DFT results

crystal, space group, case, functional, result, measured
MgCdTe2, Amm2, +1% uniaxial strain along [010], revM11, strong-absorption onset (α = 10 μm⁻¹) 6.521 eV; reflectance at 589 nm 10.85 %; real part of the complex refractive index at 589 nm 1.983; extinction coefficient κ (λ = 589 nm) 0.000; real part of the complex refractive index at 193 nm 2.654; extinction coefficient κ (λ = 193 nm) 0.073, -
Cd2Zn4SeTe5, P3m1, -, PBEsol, cell parameter a 4.324 Å; unit-cell edge length c 21.34 Å; mass per unit volume 5.784 g cm⁻³; nearest-neighbor distance averaged over all atoms 2.620 Å, -
Co5Al4Pb, P4/mmm, -, HISS, net magnetization 0.7 μB/atom, -
hcp Ru, -, -, r²SCAN, V/N 14 A^3/atom, volume = 13.55 Å³/atom (diffraction)
Sc4CoPd2Zn, R-3m, -, LDA, D(E) averaged from about 0.2 eV below to about 0.2 eV above EF 0.669 states/eV per atom, -
Y3ScGa4O12, Pm, -, HSE06, Debye temperature ΘD from the average sound velocity 587.1 K, -
Ag2CdSnTeS2Se, Cm, uniaxial [010] strain of -1.2%, r²SCAN, V/N 27 A^3/atom, -
Zr3TiSb4, P3m1, -, SevenNet-l3i5 (machine-learned potential), lowest zone-centre optic mode frequency (negative when imaginary) 75.90 cm^-1, -
RbVBr3, P63/mmc, -, r²SCAN, cell parameter a 7.454 Å; unit-cell edge length c 6.451 Å; mass per unit volume 4.024 g cm⁻³; nearest-neighbor distance averaged over all atoms 2.861 Å; min. V–1NN distance 2.644 Å; largest V–ligand distance in the first coordination shell 2.644 Å, "a = 7.408, c = 6.28 Å (diffraction)"
CO2, Fm-3m, -, rVV10, D(E) averaged from about 0.4 eV below to about 0.4 eV above EF 0.800 states/eV per atom; relative total energy (Pbcn phase taken as zero) 3536 meV atom⁻¹, -
Pd2TeSe6, P-31m, -, r²SCAN, polycrystalline shear modulus in the Voigt-Reuss-Hill approximation 20.94 GPa; Young's modulus (Voigt–Reuss–Hill average) 55.23 GPa; elastic constant C11 117.0 GPa; elastic constant C12 45.31 GPa; elastic constant C13 43.62 GPa; elastic constant C33 41.64 GPa, -
FeCo2Pt4Ni, P2/m, (100) plane strained biaxially by -0.5%, r²SCAN, D(E) averaged from about 0.2 eV below to about 0.2 eV above EF 0.761 states/eV per atom; spin polarisation near the Fermi level -61.15 %; largest local magnetic moment (spin contribution) 3.238 μ_B, -
TiCr2AlC2, P63/mmc, shear strain of +3.38% between the [11-20] and [0001] directions, HSE06, net magnetization 0.7 μB/atom, -
Mn2Co2Al7, C2/m, (001) plane strained biaxially by -1%, PBEsol, strain energy 2.328 meV atom⁻¹; average in-plane stress (tensile positive) -2.878 GPa, -
YFeIrSi2, I-4m2, (001) plane strained biaxially by +2%, HSE06, V/N 16 A^3/atom, -
K2NaLaF6, P4/mcc, -, MS1, heat of formation -3.2 eV per atom, -
MnGe, P6/mmm, FM, HSE12s, D(E) averaged from about 0.4 eV below to about 0.4 eV above EF 0.363 states/eV per atom; spin polarisation near the Fermi level -2.02 %; largest local magnetic moment (spin contribution) 4.371 μ_B, "MnGe (B20 cubic, P213): ordered moment = 1.83 μB (for Mn, 10 K, neutron powder diffraction)"
Hf2Zr2CrN5, Immm, spins alternating (110) planes, HSE06, net magnetization 0.0 μB/atom, -
ZrMn6GaSi5, P-6m2, -, SevenNet-l3i5 (machine-learned potential), elastic constant C44 86.16 GPa; Poisson's ratio from the Hill-averaged bulk and shear moduli 0.261; polycrystalline longitudinal sound velocity 6.929 km s⁻¹; shear sound speed (polycrystalline) 3.940 km s⁻¹; Debye temperature ΘD from the average sound velocity 558.1 K, -
Al7PAs2Sb4, R3m, at 2 GPa, HSE06, V/N 25 A^3/atom, -
Pd2Ni2SnGe, C2/m, -, r²SCAN, V/N 15 A^3/atom, -
LuSeCl, Pmmn, -, LDA, computed smallest valence-to-conduction band gap at the same k-point 1.857 eV, -
Hf2C, P-3m1, -, PBEsol, D(E) averaged from about 0.2 eV below to about 0.2 eV above EF 0.653 states/eV per atom; average Fermi velocity 3.354 10⁵ m/s; polycrystalline shear modulus in the Voigt-Reuss-Hill approximation 70.03 GPa; Young's modulus (Voigt–Reuss–Hill average) 180.4 GPa; elastic constant C11 324.6 GPa; elastic constant C12 52.74 GPa, -
CaPd4O8, R-3m, -, BEEF-vdW, computed bandgap energy 0.0 eV, -